Computed values

monoclinic YSc4AlN6 (P2/m, No. 10), Pb on the Y site, site fraction 1/4
functional: HSE06
calculated largest spacing between adjacent energy levels near the Fermi level: 1.368 eV
calculated energy of the lowest unoccupied state relative to the highest occupied state: 0.000 eV

monoclinic In7GaAs7Sb (Cm, No. 8), neutral As-site vacancy (site 4 of 5), periodic cell with 32 atoms
functional: HSE06
calculated largest spacing between adjacent energy levels near the Fermi level: 0.263 eV
calculated energy of the lowest unoccupied state relative to the highest occupied state: 0.000 eV

orthorhombic GaBP2 (Pmc2_1, No. 26)
functional: HSE06
calculated largest spacing between adjacent energy levels near the Fermi level: 0.876 eV
calculated energy of the lowest unoccupied state relative to the highest occupied state: 0.876 eV

rhombohedral ScZnGaO4 (R3m, No. 160), P on the O site (next to 3 Sc and 1 Zn), site fraction 1/16
functional: PBEsol
calculated largest spacing between adjacent energy levels near the Fermi level: 0.711 eV
calculated energy of the lowest unoccupied state relative to the highest occupied state: 0.000 eV

β-Ge3N4 (P63/m), Mn substituting for Ge, 1 in 18
functional: DSH
remark: doubtful
calculated largest spacing between adjacent energy levels near the Fermi level: 2.261 eV
calculated energy of the lowest unoccupied state relative to the highest occupied state: 2.261 eV

Cs2MnBr6 (Fm-3m)
functional: B1WC
remark: doubtful
calculated largest spacing between adjacent energy levels near the Fermi level: 1.417 eV

tetragonal CdZnSi2As4 (I-4, No. 82), Tl on the Cd site, site fraction 1/5
functional: HSE06
calculated largest spacing between adjacent energy levels near the Fermi level: 1.449 eV
calculated energy of the lowest unoccupied state relative to the highest occupied state: 0.000 eV

rhombohedral Ag3VS3Se (R3m, No. 160), neutral vanadium interstitial, periodic cell with 32 atoms
functional: DD-RSH-CAM
remark: doubtful
calculated largest spacing between adjacent energy levels near the Fermi level: 1.484 eV

trigonal Ti2Sn2SSe7 (P3m1, No. 156)
functional: HSE06+D3(BJ)
calculated largest spacing between adjacent energy levels near the Fermi level: 0.604 eV
calculated energy of the lowest unoccupied state relative to the highest occupied state: 0.604 eV

monoclinic In8P5Sb3 (Pm, No. 6), neutral P antisite on the Sb site (site 2 of 3), periodic cell with 32 atoms
functional: revPBE0+SOC
calculated largest spacing between adjacent energy levels near the Fermi level: 0.711 eV
calculated energy of the lowest unoccupied state relative to the highest occupied state: 0.711 eV

stannite-type Cu2HgSnSe4, Zr on the Cu site, 25% Zr substitution
functional: HSE06
calculated largest spacing between adjacent energy levels near the Fermi level: 0.757 eV
calculated energy of the lowest unoccupied state relative to the highest occupied state: 0.000 eV
observed: undoped Cu2HgSnSe4 (stannite, I-42m): band gap = 0.17 eV (300 K, direct)

monoclinic bis(hydrazine)manganese(II) chloride (C2/m, No. 12)
functional: LDA
calculated largest spacing between adjacent energy levels near the Fermi level: 1.401 eV
calculated energy of the lowest unoccupied state relative to the highest occupied state: 1.401 eV

trigonal CsScHgF6 (P312, No. 149)
functional: HSE06
calculated largest spacing between adjacent energy levels near the Fermi level: 5.426 eV
calculated energy of the lowest unoccupied state relative to the highest occupied state: 5.426 eV

tetragonal Sr2PtH4 (I4/mmm, No. 139), neutral Sr-site vacancy, periodic cell with 35 atoms
functional: PBE0
calculated largest spacing between adjacent energy levels near the Fermi level: 1.970 eV
calculated energy of the lowest unoccupied state relative to the highest occupied state: 1.970 eV

monoclinic ZnVF5 (C2/c, No. 15)
functional: r2SCAN+rVV10
calculated largest spacing between adjacent energy levels near the Fermi level: 2.904 eV
calculated energy of the lowest unoccupied state relative to the highest occupied state: 1.030 eV

scheelite-type scandium vanadate (I4_1/a, No. 88), Nb on the vanadium site, site fraction 1/8
functional: DD-RSH-CAM
calculated largest spacing between adjacent energy levels near the Fermi level: 5.061 eV
calculated energy of the lowest unoccupied state relative to the highest occupied state: 5.061 eV
observed: undoped ScVO4 (I41/amd): optical gap = 3.49 eV (77 K, lowest band of the luminescence excitation spectrum)

orthorhombic HgZn3Se4 (Pmn2_1, No. 31), Cd on the Zn site (site 2 of 2), 4.17% Cd substitution
functional: HISS+SOC
calculated largest spacing between adjacent energy levels near the Fermi level: 1.951 eV
calculated energy of the lowest unoccupied state relative to the highest occupied state: 1.951 eV

orthorhombic WCl2Br2 (Immm, No. 71), neutral W antisite on the Br site (site 1 of 2), periodic cell with 30 atoms
functional: HSE06
remark: doubtful
calculated largest spacing between adjacent energy levels near the Fermi level: 0.591 eV

triclinic RbCN5O2 (P1, No. 1)
functional: HSE06
calculated largest spacing between adjacent energy levels near the Fermi level: 4.292 eV
calculated energy of the lowest unoccupied state relative to the highest occupied state: 4.292 eV

cubic perovskite barium zirconate
functional: LDA+U
calculated largest spacing between adjacent energy levels near the Fermi level: 3.025 eV
calculated energy of the lowest unoccupied state relative to the highest occupied state: 3.025 eV
observed: band gap = 5.3 eV (cubic perovskite)

Rb5AgO2Te (P4/mmm), neutral Te-on-Ag antisite, 36-atom cell
functional: HSE06
calculated largest spacing between adjacent energy levels near the Fermi level: 1.192 eV
calculated energy of the lowest unoccupied state relative to the highest occupied state: 1.101 eV
total spin magnetic moment of the cell: 1 Bohr magnetons
largest on-site spin moment: 0.273 Bohr magnetons

tetragonal Sr4BiTe2Br (I4/mmm, No. 139), neutral Br-site vacancy, periodic cell with 32 atoms
functional: DD-RSH-CAM
calculated largest spacing between adjacent energy levels near the Fermi level: 0.998 eV
calculated energy of the lowest unoccupied state relative to the highest occupied state: 0.998 eV
total spin magnetic moment of the cell: 1 Bohr magnetons
largest on-site spin moment: 0.030 Bohr magnetons

monoclinic ScIn4N5 (Cm, No. 8), Si on the In site (site 4 of 4), site fraction 1/12
functional: HSE06
calculated largest spacing between adjacent energy levels near the Fermi level: 1.438 eV
calculated energy of the lowest unoccupied state relative to the highest occupied state: 0.000 eV

cubic BaSnO3 (Pm-3m), Co substituting for Sn, 1 in 8
functional: HSE06
remark: doubtful
calculated largest spacing between adjacent energy levels near the Fermi level: 1.700 eV
observed: undoped BaSnO3 (perovskite, Pm-3m): band gap = 3.1 eV

Mg2C (Fm-3m), Cl substituting for C, 1 in 16
functional: HSE06
calculated largest spacing between adjacent energy levels near the Fermi level: 1.006 eV
calculated energy of the lowest unoccupied state relative to the highest occupied state: 0.000 eV

rhombohedral RbK2LaBr6 (R3, No. 146), Ba on the La site, site fraction 1/4
functional: rev-vdW-DF2
calculated largest spacing between adjacent energy levels near the Fermi level: 3.858 eV
calculated energy of the lowest unoccupied state relative to the highest occupied state: 0.000 eV

monoclinic PbCd4S3Se2 (C2/m, No. 12), As on the Se site, site fraction 1/10
functional: r2SCAN
remark: doubtful: the k-points may have missed a band edge, or a crossing of bands
calculated largest spacing between adjacent energy levels near the Fermi level: 0.625 eV
calculated energy of the lowest unoccupied state relative to the highest occupied state: 0.000 eV

1T-PtS2 (P-3m1), Ti substituting for Pt, 1 in 9
functional: DD-r2SCANH
calculated largest spacing between adjacent energy levels near the Fermi level: 1.085 eV
calculated energy of the lowest unoccupied state relative to the highest occupied state: 1.085 eV
observed: undoped PtS2 (P-3m1): band gap = 0.95 eV

alpha-MoO3 (Pnma), Pd substituting for Mo, 12.5% Pd
functional: DD-PBE0
calculated largest spacing between adjacent energy levels near the Fermi level: 2.013 eV
calculated energy of the lowest unoccupied state relative to the highest occupied state: 2.013 eV
total spin magnetic moment of the cell: 2 Bohr magnetons
largest on-site spin moment: 0.795 Bohr magnetons
observed: undoped MoO3 (orthorhombic layered, Pnma): band gap = 3.0 eV

rhombohedral BaCaBiBr (R-3m, No. 166), neutral Br antisite on the Bi site, periodic cell with 32 atoms
functional: WC
remark: doubtful: a missing or small moment may come from starting with too little spin, or none
calculated largest spacing between adjacent energy levels near the Fermi level: 1.533 eV
calculated energy of the lowest unoccupied state relative to the highest occupied state: 0.000 eV

cubic La2O3 (Ia-3), Cd substituting for La (site 1 of 2), 1 in 16
functional: r2SCAN+D3(BJ)
calculated largest spacing between adjacent energy levels near the Fermi level: 3.475 eV
calculated energy of the lowest unoccupied state relative to the highest occupied state: 0.000 eV
observed: La2O3 (C-form, Ia-3): optical gap = 5.6 eV (film, onset of strong absorption, UV absorption edge)

monoclinic YBiCl6 (C2, No. 5), Se on the Cl site (site 2 of 3), site fraction 1/24
functional: optB88-vdW
calculated largest spacing between adjacent energy levels near the Fermi level: 2.847 eV
calculated energy of the lowest unoccupied state relative to the highest occupied state: 0.623 eV